ZnHfO3 (R3c) was studied in PBEsol+U, where its calculated Eg equals 4.40 eV.
Within SG4, SnAu₂STe₂ (P3m1) is found to have a cell volume per atom of 22.8 Å^3/atom.
Within GGA-PBEsol, Mg₅HgS₄Te₂ (R3) is found to have a cell volume per atom of 26.1 Å^3/atom.
Within PET-OMAD-S (machine-learned potential), Hg₄S₃Te (R3m) is found to have a cell volume per atom of 27.4 Å^3/atom.
Gd₆TeO₁₂ (R3̄) was studied in GGA-PBEsol, where its K0 equals 147 GPa.
Within r²SCAN, PbIn₂CaBr₆ (R3) is found to have an electron band mass of 1.16 m₀.
AlPdPt₂ (Fmmm) was studied in MACE-MPA-0 (machine-learned potential), where its ΔEf equals -0.69 eV/atom.
Ca2Zn2SeTe3 (Cm) was studied in r²SCAN, where its hole effective mass (harmonic mean over directions) equals 0.707 m₀.
Within SevenNet-l3i5 (machine-learned potential), Cs₅HBr₄ (C2/m) is found to have a ΔEf of -1.54 eV/atom.
zincblende titanium nitride was studied in MEAM (force field), where its cell volume per atom equals 9.0 Å^3/atom. Experimentally, TiN (Fm-3m) has a volume of 9.49 Å³/atom (diffraction).
Within HSE, AlGa₃SbAs₃ (Pmm2) is found to have an electron band mass of 0.08 m₀.
Within GGA-PBEsol, Mg3Cd3HfO8 (C2/m) (remark: doubtful) is found to have a low-frequency dielectric constant of 23.9.
Within PET-OMAD-S (machine-learned potential), In₂B₂AsSb₃ (P4̄m2) is found to have a K0 of 68 GPa.
FrKBr2 (R-3m) was studied in r²SCAN, where its average electronic part of the relative permittivity equals 2.527, its static refractive index n(0) averaged over directions equals 1.590 and its birefringence Δn (ne − no) equals 0.012.
Be₂Si₂PBi₃ (C2) was studied in HSE, where its calculated Eg^dir equals 0.890 eV and its hole effective mass (harmonic mean over directions) equals 0.160 m₀.
CaCuP (P63/mmc) was studied in r²SCAN, where its second-order elastic constant C33 equals 109.4 GPa, its second-order elastic constant C44 equals 46.01 GPa, its ν (Hill average) equals 0.213, its vL (polycrystal) equals 6.211 km/s, its transverse acoustic velocity vT in polycrystalline form equals 3.751 km/s and its elastic Debye temperature θD equals 467.8 K.
Within PET-OMat-S (machine-learned potential), Al₃InP₂As₂ (Pmm2) is found to have an isotropic average of the lattice thermal conductivity tensor at 300 K of 22.43 W m⁻¹ K⁻¹ and an average lattice thermal conductivity of the isotopically pure crystal at 300 K of 22.46 W m⁻¹ K⁻¹.
Al₃RhS₆ (R3̄) (+1.6% uniaxial strain along [0001], other dimensions held) was studied in r²SCAN, where its low-frequency dielectric constant equals 15.8.
ScZrCdZn (P4mm) was studied in r²SCAN, where its calculated Eg equals 0.00 eV.
Within LDA, CuIn (P6₃/mmc) (at 10 GPa) (remark: without LO-TO splitting) is found to have a highest phonon wavenumber at q = 0 (without LO–TO splitting) of 301 cm^-1.
Within GGA-PBEsol, Al₂AgPt₂Ru (P4̄m2) is found to have a ρλ perpendicular to the c-axis of 14.66 10⁻¹⁶ Ω m², a ρ0λ along c of 37.74 10⁻¹⁶ Ω m², a ν (Hill average) of 0.422, a vL (polycrystal) of 4.295 km/s, a transverse acoustic velocity vT in polycrystalline form of 1.578 km/s and an elastic Debye temperature θD of 206.3 K.
GaTa₂C MAX phase was studied in r²SCAN, where its DOS near EF (about ±0.2 eV) equals 0.356 states/eV per atom.
InCsO₂ (R3̄m) was studied in HSE, where its calculated Eg equals 3.57 eV.
Within SG4, CuPdSrGe₂ (I4̄m2) (at 16 GPa) is found to have a DOS near EF (about ±0.2 eV) of 0.449 states/eV per atom.